{"formula": "Li3PSe4", "sg": "P-43m", "xc": "B1WC", "calculated E_g^dir [eV]": 3.342}
{"formula": "CsScCdBr₆ (cesium scandium cadmium bromide)", "sg": "P312, no. 149", "case": "on the lattice of CsScCdCl6", "xc": "DFT-LDA", "calculated E_g^dir [eV]": 2.900}
{"formula": "ordered Sc₀.₅Al₀.₅N", "sg": "P3m1, no. 156", "case": "-1.6% biaxial strain in the (0001) plane", "xc": "hybrid DFT (HSE06)", "calculated E_g^dir [eV]": 4.199}
{"formula": "As1 H1 Sr1", "sg": "P2₁/m, no. 11", "case": "+1.6% biaxial strain in the (010) plane", "xc": "DFT (PBEsol)", "calculated E_g^dir [eV]": 0.508}
{"formula": "2H-CdI2", "sg": "P-3m1", "xc": "hybrid DFT (HSE06)", "calculated E_g^dir [eV]": 3.603, "experimental value": "CdI2 (P63mc): smallest direct gap = 3.8 eV (at an unstated temperature, by optical reflectivity, on a single crystal)"}
{"formula": "BaAu2SiTe3Se", "sg": "P1", "xc": "hybrid DFT (HSE06)", "calculated E_g^dir [eV]": 1.396}
{"formula": "MgCdZn₂S₄ (magnesium cadmium zinc sulfide)", "sg": "Amm2, no. 38", "xc": "TASK", "calculated E_g^dir [eV]": 3.515}
{"formula": "Cs₃LaY₂S₆ (cesium lanthanum yttrium sulfide)", "sg": "Cm, no. 8", "xc": "DD-r2SCANH", "calculated E_g^dir [eV]": 4.378}
{"formula": "KNbO3", "sg": "Amm2", "case": "+2.4% biaxial strain in the (001) plane, other dimensions held", "xc": "DFT (r2SCAN)", "calculated E_g^dir [eV]": 3.380}
{"formula": "GaAl2P2As", "sg": "Imm2", "xc": "hybrid DFT (HSE06)", "calculated E_g^dir [eV]": 2.391}
{"formula": "KTlI₂ (potassium thallium iodide)", "sg": "R3m, no. 160", "case": "+4.5% uniaxial strain along [11-20]", "xc": "AM05", "calculated E_g^dir [eV]": 2.846}
{"formula": "KTl2InBr4", "sg": "P2/m", "case": "-0.8% biaxial strain in the (100) plane", "xc": "PBE0", "calculated E_g^dir [eV]": 3.146}
{"formula": "C1 N1 Na1 O1", "sg": "Cmcm, no. 63", "xc": "DFT-LDA", "calculated E_g^dir [eV]": 4.410}
{"formula": "Li₂O (lithium oxide)", "sg": "Fm3̄m, no. 225", "case": "-0.5% uniaxial strain along [001]", "xc": "PBEsol+D3(BJ)", "calculated E_g^dir [eV]": 5.570}
{"formula": "Hf1 O6 Si1 Sn2", "sg": "R3, no. 146", "case": "-3% biaxial strain in the (0001) plane, other dimensions held", "xc": "rVV10", "calculated E_g^dir [eV]": 3.048}
{"formula": "Mg₂Cd₃ZnTe₆ (magnesium cadmium zinc telluride)", "sg": "C222, no. 21", "xc": "DD-RSH-CAM", "calculated E_g^dir [eV]": 2.474}
{"formula": "CsNa₂LaCl₆ (cesium sodium lanthanum chloride)", "sg": "R3, no. 146", "case": "on the lattice of CsNa2YCl6", "xc": "hybrid DFT (HSE06)", "calculated E_g^dir [eV]": 6.596}
{"formula": "NaYO₂ (sodium yttrium oxide)", "sg": "P6₃/mmc, no. 194", "case": "+2% uniaxial strain along [11-20]", "xc": "hybrid DFT (HSE06)", "calculated E_g^dir [eV]": 5.509, "E_strain [meV/atom]": 3.515, "σ_uniaxial (tensile > 0) [GPa]": 3.976}
{"formula": "CsCl₂ (cesium chloride)", "sg": "I4/mmm, no. 139", "case": "-1.5% uniaxial strain along [100], other dimensions held", "xc": "TPSS", "calculated E_g^dir [eV]": 2.563}
{"formula": "BaSrAgBi intermetallic", "sg": "F4̄3m, no. 216", "case": "+4.5% biaxial strain in the (111) plane", "xc": "GW (G0W0 from r2SCAN)", "calculated E_g^dir [eV]": 0.641}
{"formula": "ZnO", "sg": "Pm-3n", "xc": "PBE0", "calculated E_g^dir [eV]": 3.423, "experimental value": "ZnO (wurtzite, P63mc): band gap = 3.37 eV"}
{"formula": "Br2 Cl4 Cs2 Hf1", "sg": "C2/m, no. 12", "xc": "DD-RSH-CAM+SOC", "calculated E_g^dir [eV]": 6.735}
{"formula": "InCl", "sg": "Cmcm", "xc": "HSE06@PBE", "calculated E_g^dir [eV]": 1.554}
{"formula": "Li2 Mg1 Se4 Si1", "sg": "I4̄, no. 82", "xc": "DFT (PBEsol)", "calculated E_g^dir [eV]": 2.804}
{"formula": "Br1 S2 Sb2 Sc1 Se2", "sg": "C2/m, no. 12", "xc": "DD-r2SCANH", "calculated E_g^dir [eV]": 2.125}
{"formula": "Cd1 Mg2 Se2 Te1", "sg": "Cmc2₁, no. 36", "case": "-2% uniaxial strain along [100]", "xc": "WC", "calculated E_g^dir [eV]": 1.785}
{"formula": "LaScCu₂O₄ (lanthanum scandium copper oxide)", "sg": "P3̄m1, no. 164", "xc": "evGW0@PBEsol", "calculated E_g^dir [eV]": 4.155}
{"formula": "ordered Mg₀.₅Zn₀.₅Se", "sg": "R3̄m, no. 166", "case": "-3.6% biaxial strain in the (10-10) plane", "xc": "PBEsol+U", "calculated E_g^dir [eV]": 0.793}
{"formula": "ordered In₀.₂₅Ga₀.₇₅As", "sg": "Pmm2, no. 25", "xc": "hybrid DFT (HSE06)", "calculated E_g^dir [eV]": 0.975, "experimental value": "In0.25Ga0.75As (alloy, F-43m): band gap = 1.18 eV (film, strained on GaAs, optical measurement)"}
{"formula": "ZnSiAs₂ (zinc silicon arsenide)", "sg": "Pna2₁, no. 33", "xc": "hybrid DFT (HSE06)", "calculated E_g^dir [eV]": 1.898, "experimental value": "ZnSiAs2 (chalcopyrite, I-42d): smallest direct gap = 2.13 eV (300 K, A transition, pseudodirect material)"}
{"formula": "Cl1 O2 Rb1", "sg": "Cmcm, no. 63", "case": "-0.5% biaxial strain in the (001) plane", "xc": "hybrid DFT (HSE06)", "calculated E_g^dir [eV]": 4.732}
{"formula": "AgGaTe₂ (silver gallium telluride)", "sg": "I4̄2d, no. 122", "case": "-2.25% uniaxial strain along [110]", "xc": "DD-RSH-CAM", "calculated E_g^dir [eV]": 1.384, "experimental value": "unstrained AgGaTe2 (chalcopyrite, I-42d): band gap = 1.35 eV"}